{"formula": "Mg4ZrAg", "sg": "P4/mmm", "xc": "DFT-r2SCAN", "density [g cm⁻³]": 3.952, "average distance from each atom to its closest neighbor [Å]": 2.971, "cell parameter a [Å]": 3.280, "unit-cell edge length c [Å]": 11.57, "average of the 12 shortest interatomic distances from the Zr site [Å]": 3.180}
{"formula": "ZrNi4Ag", "sg": "F-43m", "case": "+2.4% biaxial strain in the (001) plane", "xc": "DFT-r2SCAN", "density [g cm⁻³]": 9.020, "average distance from each atom to its closest neighbor [Å]": 2.517, "shortest center-to-vertex distance in the Ni coordination polyhedron [Å]": 2.388, "largest Ni–ligand distance in the first coordination shell [Å]": 2.465, "εzz (z normal to the (001) plane) [%]": -2.125}
{"formula": "monoclinic Nb2S5", "sg": "No. 15", "xc": "DFT-r2SCAN", "density [g cm⁻³]": 3.990, "average distance from each atom to its closest neighbor [Å]": 2.299, "cell parameter a [Å]": 14.54, "lattice parameter b [Å]": 5.871, "unit-cell edge length c [Å]": 7.032, "lattice parameter β (conventional cell) [°]": 106.3}
{"formula": "monoclinic NbWSe4", "sg": "No. 10", "xc": "rVV10", "density [g cm⁻³]": 7.399, "average distance from each atom to its closest neighbor [Å]": 2.603, "cell parameter a [Å]": 5.936, "lattice parameter b [Å]": 3.428, "unit-cell edge length c [Å]": 6.835, "lattice parameter β (conventional cell) [°]": 107.0}
{"formula": "tetragonal ordered W2.5Mo0.5Si", "sg": "No. 115", "xc": "DFT-r2SCAN", "density [g cm⁻³]": 15.04, "average distance from each atom to its closest neighbor [Å]": 2.523, "cell parameter a [Å]": 4.920, "unit-cell edge length c [Å]": 4.887, "average of the 14 shortest interatomic distances from the W site [Å]": 2.852}
{"formula": "orthorhombic Sr4Ir2Pt2C3N", "sg": "No. 69", "xc": "DFT-r2SCAN", "density [g cm⁻³]": 8.313, "average distance from each atom to its closest neighbor [Å]": 2.179, "cell parameter a [Å]": 7.618, "lattice parameter b [Å]": 7.674, "unit-cell edge length c [Å]": 16.06, "N–neighbour distance averaged over the 2 closest atoms [Å]": 1.931}
{"formula": "orthorhombic HfSc2Mn3Ge3", "sg": "No. 38", "xc": "DFT-r2SCAN", "density [g cm⁻³]": 6.988, "average distance from each atom to its closest neighbor [Å]": 2.648, "cell parameter a [Å]": 3.833, "lattice parameter b [Å]": 11.77, "unit-cell edge length c [Å]": 6.859, "Sc–neighbour distance averaged over the 15 closest atoms [Å]": 3.126}
{"formula": "SrPd7", "sg": "Fm-3m", "xc": "DFT-r2SCAN", "density [g cm⁻³]": 10.51, "average distance from each atom to its closest neighbor [Å]": 2.854, "cell parameter a [Å]": 8.072, "average of the 12 shortest interatomic distances from the Sr site [Å]": 2.854}
{"formula": "L12 Pt3Cu", "sg": "Pm-3m", "xc": "DFT-r2SCAN", "density [g cm⁻³]": 18.68, "average distance from each atom to its closest neighbor [Å]": 2.732, "cell parameter a [Å]": 3.864, "minimum distance from Pt to any other atom [Å]": 2.732}
{"formula": "orthorhombic CaHAs", "sg": "No. 62", "xc": "DFT-r2SCAN", "density [g cm⁻³]": 3.362, "average distance from each atom to its closest neighbor [Å]": 1.897, "cell parameter a [Å]": 8.176, "lattice parameter b [Å]": 4.559, "unit-cell edge length c [Å]": 6.149, "mean first-shell distance at the As site [Å]": 1.537}
{"formula": "HfTiSe3Te", "sg": "P3m1", "xc": "rVV10", "density [g cm⁻³]": 6.445, "average distance from each atom to its closest neighbor [Å]": 2.684, "cell parameter a [Å]": 3.736, "unit-cell edge length c [Å]": 12.59, "average of the 6 shortest interatomic distances from the Ti site [Å]": 2.620}
{"formula": "In4Al3P4Bi3", "sg": "R3m", "xc": "DFT-r2SCAN", "density [g cm⁻³]": 5.414, "average distance from each atom to its closest neighbor [Å]": 2.546, "cell parameter a [Å]": 4.300, "unit-cell edge length c [Å]": 74.19, "average of the 4 shortest interatomic distances from the Bi site [Å]": 2.755}
{"formula": "rhombohedral K4CdP2", "sg": "No. 166", "xc": "DFT-PBEsol", "density [g cm⁻³]": 2.259, "average distance from each atom to its closest neighbor [Å]": 2.884, "cell parameter a [Å]": 5.608, "unit-cell edge length c [Å]": 26.79, "average of the 2 shortest interatomic distances from the Cd site [Å]": 2.385, "observed": "a = 5.681 Å (single crystal, single-crystal X-ray diffraction)"}
{"formula": "orthorhombic La2Pt2Al", "sg": "No. 71", "xc": "DFT-r2SCAN", "density [g cm⁻³]": 10.00, "average distance from each atom to its closest neighbor [Å]": 2.831, "cell parameter a [Å]": 4.404, "lattice parameter b [Å]": 5.757, "unit-cell edge length c [Å]": 9.100, "average of the 10 shortest interatomic distances from the Pt site [Å]": 2.999}
{"formula": "monoclinic Fr2Rb2Cu3AgTe4", "sg": "No. 8", "xc": "DFT-HSE06", "density [g cm⁻³]": 5.720, "average distance from each atom to its closest neighbor [Å]": 3.038, "cell parameter a [Å]": 23.87, "lattice parameter b [Å]": 4.605, "unit-cell edge length c [Å]": 7.995, "lattice parameter β (conventional cell) [°]": 109.6}
{"formula": "tetragonal ordered BaEuIn0.5Ga1.5Al2", "sg": "No. 107", "xc": "DFT-PBEsol", "density [g cm⁻³]": 5.439, "average distance from each atom to its closest neighbor [Å]": 2.900, "cell parameter a [Å]": 6.254, "unit-cell edge length c [Å]": 15.78, "average of the 8 shortest interatomic distances from the Eu site [Å]": 3.232}
{"formula": "Sn3PbS8", "sg": "P422", "xc": "DFT-r2SCAN", "density [g cm⁻³]": 4.949, "average distance from each atom to its closest neighbor [Å]": 2.402, "cell parameter a [Å]": 6.095, "unit-cell edge length c [Å]": 7.403, "Pb–neighbour distance averaged over the 8 closest atoms [Å]": 3.084, "Sn–neighbour distance averaged over the 8 closest atoms [Å]": 3.042}
{"formula": "tetragonal Hf4SnPbAs6", "sg": "No. 121", "xc": "DFT-PBEsol", "density [g cm⁻³]": 10.33, "average distance from each atom to its closest neighbor [Å]": 2.751, "cell parameter a [Å]": 5.408, "unit-cell edge length c [Å]": 16.37, "average of the 8 shortest interatomic distances from the Sn site [Å]": 2.846}
{"formula": "HfAu2", "sg": "I4/mmm", "xc": "DFT-r2SCAN", "density [g cm⁻³]": 17.27, "average distance from each atom to its closest neighbor [Å]": 2.897, "cell parameter a [Å]": 3.554, "unit-cell edge length c [Å]": 8.714, "average of the 12 shortest interatomic distances from the Hf site [Å]": 3.013, "observed": "a = 3.52 Å (MoSi2 type)"}
{"formula": "monoclinic Ga2Se3S2", "sg": "No. 8", "xc": "r2SCAN+D3(BJ)", "density [g cm⁻³]": 4.447, "average distance from each atom to its closest neighbor [Å]": 2.381, "cell parameter a [Å]": 12.35, "lattice parameter b [Å]": 3.670, "unit-cell edge length c [Å]": 8.957, "lattice parameter β (conventional cell) [°]": 125.9}
{"formula": "tetragonal In2S2Se", "sg": "No. 109", "xc": "DFT-r2SCAN", "density [g cm⁻³]": 3.962, "average distance from each atom to its closest neighbor [Å]": 2.489, "cell parameter a [Å]": 7.402, "unit-cell edge length c [Å]": 11.41, "average of the 4 shortest interatomic distances from the In site [Å]": 2.523}
{"formula": "hexagonal CaAuAs", "sg": "No. 189", "xc": "DFT-PBEsol", "density [g cm⁻³]": 8.451, "average distance from each atom to its closest neighbor [Å]": 2.762, "cell parameter a [Å]": 7.087, "unit-cell edge length c [Å]": 4.228, "minimum distance from Au to any other atom [Å]": 2.668}
{"formula": "rhombohedral Al7N3Sb4", "sg": "No. 146", "xc": "DFT-r2SCAN", "density [g cm⁻³]": 4.548, "average distance from each atom to its closest neighbor [Å]": 2.190, "cell parameter a [Å]": 9.873, "unit-cell edge length c [Å]": 9.314, "mean first-shell distance at the Al site [Å]": 2.135}
{"formula": "antiperovskite Sc3InN", "sg": "No. 221", "case": "uniaxial strain ε = -3.6% along [110]", "xc": "DFT-r2SCAN", "density [g cm⁻³]": 5.067, "average distance from each atom to its closest neighbor [Å]": 2.373, "shortest center-to-vertex distance in the Sc coordination polyhedron [Å]": 2.195, "largest Sc–ligand distance in the first coordination shell [Å]": 2.244, "⟨ε⊥⟩ [%]": 0.704}
{"formula": "orthorhombic Be2CdS2Se", "sg": "No. 36", "xc": "DFT-r2SCAN", "density [g cm⁻³]": 4.146, "average distance from each atom to its closest neighbor [Å]": 2.212, "cell parameter a [Å]": 11.38, "lattice parameter b [Å]": 6.429, "unit-cell edge length c [Å]": 5.987, "average of the 4 shortest interatomic distances from the Be site [Å]": 2.157}
{"formula": "orthorhombic TiMnIrNi", "sg": "No. 47", "xc": "DFT-r2SCAN", "remark": "not the ground state", "density [g cm⁻³]": 10.89, "average distance from each atom to its closest neighbor [Å]": 2.603, "cell parameter a [Å]": 3.503, "lattice parameter b [Å]": 3.851, "unit-cell edge length c [Å]": 3.998, "average of the 12 shortest interatomic distances from the Ti site [Å]": 2.679}
{"formula": "NbPt2", "sg": "I4/mmm", "xc": "DFT-r2SCAN", "density [g cm⁻³]": 16.47, "average distance from each atom to its closest neighbor [Å]": 2.749, "cell parameter a [Å]": 3.400, "unit-cell edge length c [Å]": 8.425, "average of the 10 shortest interatomic distances from the Nb site [Å]": 2.782}
{"formula": "FeAg2Cu", "sg": "P4/mmm", "xc": "DFT-r2SCAN", "density [g cm⁻³]": 9.468, "average distance from each atom to its closest neighbor [Å]": 2.719, "cell parameter a [Å]": 2.742, "unit-cell edge length c [Å]": 7.819, "average of the 12 shortest interatomic distances from the Ag site [Å]": 2.750}
{"formula": "tetragonal W2IrPt", "sg": "No. 123", "xc": "DFT-r2SCAN", "density [g cm⁻³]": 20.83, "average distance from each atom to its closest neighbor [Å]": 2.732, "cell parameter a [Å]": 3.864, "unit-cell edge length c [Å]": 4.032, "average of the 12 shortest interatomic distances from the Ir site [Å]": 2.772}
{"formula": "tetragonal LaYV2O8", "sg": "No. 119", "xc": "DFT-PBEsol", "density [g cm⁻³]": 4.513, "average distance from each atom to its closest neighbor [Å]": 1.823, "cell parameter a [Å]": 7.272, "unit-cell edge length c [Å]": 6.370, "Y–neighbour distance averaged over the 8 closest atoms [Å]": 2.387, "La–neighbour distance averaged over the 8 closest atoms [Å]": 2.457}
{"formula": "cubic MgS2", "sg": "No. 205", "case": "(001) in-plane biaxial strain of +2%", "xc": "DFT-r2SCAN", "density [g cm⁻³]": 2.522, "average distance from each atom to its closest neighbor [Å]": 2.252, "shortest center-to-vertex distance in the Mg coordination polyhedron [Å]": 2.572, "largest Mg–ligand distance in the first coordination shell [Å]": 2.639, "εzz (z normal to the (001) plane) [%]": -1.151}
{"formula": "trigonal Ge3S2Se4", "sg": "No. 164", "xc": "r2SCAN+D3(BJ)", "density [g cm⁻³]": 5.055, "average distance from each atom to its closest neighbor [Å]": 2.495, "cell parameter a [Å]": 3.533, "unit-cell edge length c [Å]": 18.16, "average of the 6 shortest interatomic distances from the Ge site [Å]": 2.505}